[DFT-PBE] monoclinic La2Co13Si4 [No. 12]: largest local moment = 1.23 μ_B, μ_0M_s = 0.58 T, absolute spin polarisation at the Fermi level = 56 %, min(E_non-FM) − EFM = 59 meV per magnetic atom
[r2SCAN+U+rVV10] orthorhombic chromium oxyhydroxide [No. 31]: largest local moment = 2.40 μ_B, μ_0M_s = 0.00 T, min(E_non-FM) − EFM = -5 meV per magnetic atom
[DFT (r2SCAN)] tetragonal TaMn4Co10Ge5 [No. 87]: largest local moment = 3.34 μ_B, μ_0M_s = 1.12 T, absolute spin polarisation at the Fermi level = 99 %, min(E_non-FM) − EFM = 136 meV per magnetic atom
[r2SCAN+U] CoTi2O5 [Cmcm]: largest local moment = 2.54 μ_B, μ_0M_s = 0.00 T, min(E_non-FM) − EFM = -12 meV per magnetic atom
[r2SCAN+rVV10] trigonal potassium hexafluororhenate(IV) [No. 164]: largest local moment = 1.46 μ_B, μ_0M_s = 0.00 T, min(E_non-FM) − EFM = -2 meV per magnetic atom
[r2SCAN+U] triclinic NiMn2Cl6 [No. 2]: largest local moment = 4.47 μ_B, μ_0M_s = 0.60 T, min(E_non-FM) − EFM = -21.4 meV per magnetic atom
[r2SCAN+U] NiFe2O4 [R3m]: largest local moment = 3.96 μ_B, μ_0M_s = 0.79 T, min(E_non-FM) − EFM = -130.8 meV per magnetic atom; vs lab value: NiFe2O4 (Fd-3m): ordered moment = 4.73 μB (for Fe, octahedral site, neutron diffraction); NiFe2O4 (trevorite, Fd-3m): saturation magnetisation = 0.339 T
[r2SCAN+U] Ni2PtO4 [Imma]: largest local moment = 1.67 μ_B, μ_0M_s = 0.00 T, min(E_non-FM) − EFM = -30.2 meV per magnetic atom
[r2SCAN+U] orthorhombic iron oxyfluoride [No. 29]: largest local moment = 3.84 μ_B, μ_0M_s = 0.00 T, min(E_non-FM) − EFM = -237 meV per magnetic atom; vs lab value: FeOF (tetragonal, P42/mnm): ordered moment = 4.8 μB (for Fe, neutron diffraction)
[DFT (r2SCAN)] rhombohedral Mg3(O2)4 [No. 166] (remark: the magnetic order is undecided): largest local moment = 0.25 μ_B, μ_0M_s = 0.00 T, min(E_non-FM) − EFM = 0.0 meV per magnetic atom
[DFT (r2SCAN)] tetragonal TaCo2Os [No. 123]: largest local moment = 1.43 μ_B, μ_0M_s = 0.00 T, absolute spin polarisation at the Fermi level = 0.0 %, min(E_non-FM) − EFM = -93 meV per magnetic atom
[r2SCAN+U] Mn2O3 [C2/c]: largest local moment = 3.35 μ_B, μ_0M_s = 0.00 T, min(E_non-FM) − EFM = -30 meV per magnetic atom; vs lab value: Mn2O3 (Pbca): ordered moment = 3.1 μB (for Mn, 2 K, neutron powder diffraction)
[r2SCAN+U] monoclinic Cr2TiO5 [No. 9]: largest local moment = 2.40 μ_B, μ_0M_s = 0.00 T, min(E_non-FM) − EFM = -13 meV per magnetic atom
[r2SCAN+U] monoclinic CoPdCl4 [No. 11]: largest local moment = 2.68 μ_B, μ_0M_s = 0.00 T, min(E_non-FM) − EFM = -2 meV per magnetic atom
[DFT-PBE] trigonal Cs3GdCl6 [No. 163]: largest local moment = 6.89 μ_B, μ_0M_s = 0.18 T, min(E_non-FM) − EFM = 0.0 meV per magnetic atom
[DFT (r2SCAN)] tetragonal CuPt11O16 [No. 111] (remark: the magnetic order is undecided): largest local moment = 0.22 μ_B, μ_0M_s = 0.04 T, absolute spin polarisation at the Fermi level = 18 %, min(E_non-FM) − EFM = 0.0 meV per magnetic atom
[r2SCAN+rVV10] FeIn3O5(OH)2 [R3m]: largest local moment = 3.67 μ_B, μ_0M_s = 0.00 T, min(E_non-FM) − EFM = -273 meV per magnetic atom
[DFT-PBE] tetragonal SrCa2CrO5 [No. 140]: largest local moment = 1.36 μ_B, μ_0M_s = 0.00 T, min(E_non-FM) − EFM = -1 meV per magnetic atom
[DFT-PBE] tetragonal BeMnSiO4 [No. 82]: largest local moment = 4.05 μ_B, μ_0M_s = 0.00 T, min(E_non-FM) − EFM = -14.2 meV per magnetic atom
[r2SCAN+U] monoclinic RbCr(C2O4)2·2H2O [No. 12] (remark: the magnetic order is undecided): largest local moment = 2.44 μ_B, μ_0M_s = 0.14 T, min(E_non-FM) − EFM = 0.0 meV per magnetic atom
[r2SCAN+rVV10] TlReCl6 [C2/c]: largest local moment = 1.24 μ_B, μ_0M_s = 0.12 T, absolute spin polarisation at the Fermi level = 100 %, min(E_non-FM) − EFM = 9 meV per magnetic atom
[r2SCAN+U] GdVO3 [Pnma]: largest local moment = 6.84 μ_B, μ_0M_s = 1.01 T, min(E_non-FM) − EFM = -21 meV per magnetic atom
[DFT (r2SCAN)] tetragonal Ba4Cu3FeO8 [No. 131]: largest local moment = 3.71 μ_B, μ_0M_s = 0.00 T, min(E_non-FM) − EFM = -179 meV per magnetic atom
[r2SCAN+U] rhombohedral Mn3WO6 [No. 148]: largest local moment = 4.14 μ_B, μ_0M_s = 0.00 T, min(E_non-FM) − EFM = -13 meV per magnetic atom; vs lab value: Mn3WO6 (Ni3TeO6-type, R3): ordered moment = 4.2 μB (for Mn, 5 K, neutron powder diffraction)
[DFT (r2SCAN)] rhombohedral GdCoAl [No. 166] (remark: the magnetic order is undecided): largest local moment = 7.38 μ_B, μ_0M_s = 1.31 T, absolute spin polarisation at the Fermi level = 39 %; vs lab value: GdCoAl (C14, P63/mmc): saturation moment per atom = 2.33 μB
[r2SCAN+U] cubic Mn4Fe6O12Se [No. 217]: largest local moment = 4.04 μ_B, μ_0M_s = 0.00 T, min(E_non-FM) − EFM = -236 meV per magnetic atom
[r2SCAN+rVV10] tetragonal UAsP [No. 129]: largest local moment = 1.76 μ_B, μ_0M_s = 0.00 T, absolute spin polarisation at the Fermi level = 0.0 %, min(E_non-FM) − EFM = -6 meV per magnetic atom
[DFT (r2SCAN)] LiCuFe4O8 [R3m]: largest local moment = 3.85 μ_B, μ_0M_s = 0.97 T, absolute spin polarisation at the Fermi level = 19 %, min(E_non-FM) − EFM = -183 meV per magnetic atom
[DFT (r2SCAN)] rhombohedral ScFe6Co6 [No. 166]: largest local moment = 3.06 μ_B, μ_0M_s = 2.01 T, absolute spin polarisation at the Fermi level = 12 %, min(E_non-FM) − EFM = 57 meV per magnetic atom
[r2SCAN+rVV10] Tb7MnI12 [R-3] (remark: 4f moments left out; the magnetic order is undecided): largest local moment = 3.01 μ_B, μ_0M_s = 0.03 T, min(E_non-FM) − EFM = -7 meV per magnetic atom
[PBE+U] triclinic MnV2O5 [No. 2]: largest local moment = 4.03 μ_B, μ_0M_s = 0.93 T, min(E_non-FM) − EFM = 14 meV per magnetic atom
[DFT (r2SCAN)] tetragonal LaMn2Ge2 [No. 139]: largest local moment = 3.72 μ_B, μ_0M_s = 0.00 T, absolute spin polarisation at the Fermi level = 0.0 %, min(E_non-FM) − EFM = -113 meV per magnetic atom; vs lab value: ordered moment = 3.13 μB (ThCr2Si2-type tetragonal, for Mn, 28 K, powder neutron diffraction), saturation moment per atom = 0.62 μB (single crystal, 0 K, magnetization)